DFT results

According to HSE06, the (100) surface of Sr2TeH2 (space group I4/mmm) (8.2 Å film) has an electron affinity of 1.6 eV.

At the AM05 level, Bi substituting for Ge in Ti5Ge3 (space group P-31m) (1 in 18) (remark: doubtful: it includes the strain energy of another functional's geometry) shows a substitution energy of 1.9 eV.

At the HSE06 level, Cu2SnTe3 (space group #44) shows a density of states within about 0.4 eV of the Fermi level of 0.054 states/eV per atom.

At the SOGGA level, the point defect Sn_{Ir} in Ba2IrO4 (space group #139) (1 in 5) shows a density of states within about 0.4 eV of the Fermi level of 0.393 states/eV per atom.

At the LDA level, a 2D sheet of Cl6CrTi shows a work function of 5.2 eV.

At the BLYP level, the point defect V_{Pt}[0] in Ge4Ir3Pt (space group #6) (32-atom cell) shows a density of states within about 0.4 eV of the Fermi level of 0.360 states/eV per atom.

At the HSE06 level, CuInSe2SnTe2 (space group #1) shows a density of 5.571 g/cm³, a mean distance to the nearest neighbour of 2.554 Å, a lattice constant a of 5.888 Å, a lattice constant b of 5.972 Å, a lattice constant c of 7.220 Å and a mean distance from Te to its 3 nearest neighbours of 2.734 Å.

According to PBEsol, the point defect Mn_{V}[0] in Mn4Ti3V (space group #123) (32-atom cell) (remark: doubtful: the average over energy may be far from the value at the Fermi level itself, and can even change the other way) has a density of states within about 0.4 eV of the Fermi level of 0.944 states/eV per atom.

At the r2SCAN level, the (100) surface of MgO3Se (space group #62) (11.8 Å film) shows an ionization potential of 6.9 eV.

At the TM level, Cr6Ge3NbSn3 (space group #156) shows a density of states within about 0.4 eV of the Fermi level of 1.015 states/eV per atom.

At the PBEsol level, the point defect Fe_{Ga} (3-fold site) in Ga5NSr6 (space group #167) (1 in 10) shows a substitution energy of 2.4 eV.

According to r2SCAN+D3(BJ)-ATM, the (111) surface of F6PdRb2 (space group #225) (19.8 Å film) has an electron affinity of 4.6 eV.

According to r2SCAN, Hg substituting for Tl in Tl2TcF6 (space group P-3m1) (1 in 6) (remark: doubtful: the average over energy may be far from the value at the Fermi level itself, and can even change the other way) has a density of states within about 0.4 eV of the Fermi level of 0.926 states/eV per atom.

At the r2SCAN level, the point defect Mn_{Cu} (site 2 of 2) in Cu2Rb2Te4Ti (space group #21) (1 in 8) shows a substitution energy of -0.2 eV.

At the PET-OMat-S (machine-learned potential) level, As3Y2Zr (space group #139) shows an energy of formation of -1.4 eV per atom.

According to AM05, In2Ti3V (space group #38) has a density of states within about 0.4 eV of the Fermi level of 1.155 states/eV per atom, a spin polarisation near the Fermi level of -0.56 % and a largest spin moment on one atom of 0.797 μB.

According to optB88-vdW, a neutral Sb vacancy in Ba2AgSbO6 (space group I4/m) (50-atom cell) has a net spin moment of the cell of 2.996 μB and a largest spin moment on one atom of 0.440 μB.

According to PBEsol, the point defect Zn_{Au} in AuLaO3 (space group #11) (1 in 6) has a net spin moment of the cell of 1 μB and a largest spin moment on one atom of 0.211 μB.

At the r2SCAN+D3(BJ)-ATM level, the (001) surface of AuLa (space group #62) (11.8 Å film) shows a density of states within about 0.2 eV of the Fermi level of 1.043 states/eV per atom.

According to r2SCAN, the point defect H_{O} (site 2 of 5) in Li4MoO5 (space group #2) (1 in 20) has a substitution energy of 4.0 eV.

At the BEEF-vdW level, CrIn2S2Se2 (space group #74) shows a density of states within about 0.4 eV of the Fermi level of 0.339 states/eV per atom, a spin polarisation near the Fermi level of -5.78 % and a largest spin moment on one atom of 3.024 μB.

According to SG4, the (110) surface of alpha-ZrSi (space group Pnma) (9.9 Å film) has a density of states within about 0.2 eV of the Fermi level of 0.453 states/eV per atom.

According to SG4, AlAu2BaGa (space group #119) has a calculated band gap of 0.0 eV.

According to r2SCAN+D3(BJ), AlCu2InO4 (space group #10) has a calculated band gap of 1.4 eV.

According to PBEsol, the (100) surface of LaPdAgSn2 (space group P4/nmm) (6.8 Å film) has a density of states within about 0.2 eV of the Fermi level of 0.853 states/eV per atom.

At the WC level, Mg3MnN3 (space group #143) shows a largest spin moment on one atom of 1.727 μB.

At the vdW-DF-cx level, the point defect Pb_{In} in a sheet of GaInTe2 (1 in 9) shows a net spin moment of the cell of 0.972 μB and a largest spin moment on one atom of 0.202 μB.

At the PBEsol level, InNaSe2 (space group #166) shows a volume of 24 Å³ per atom. As measured, it has a volume of 23.79 Å³/atom (diffraction).

According to HSE06, the (100) surface of C4Ta2WZr (space group #119) (11.2 Å film) has a calculated band gap of 0.0 eV.

According to HSE06, In4AlN5 (space group Cm) has a calculated widest gap near the Fermi level of 1.113 eV and a calculated gap between filled and empty levels of 1.113 eV.

At the PBEsol level, In4Mg5Pd4 (space group #87) shows a lowest optical phonon at the zone centre (negative if imaginary) of 33.45 cm⁻¹.

According to r2SCAN+rVV10, CdSe3Sn2 (space group #139) has a lattice constant a of 4.191 Å, a lattice constant c of 17.54 Å, a density of 6.325 g/cm³, a mean distance to the nearest neighbour of 2.819 Å and a mean distance from Se to its 6 nearest neighbours of 2.950 Å.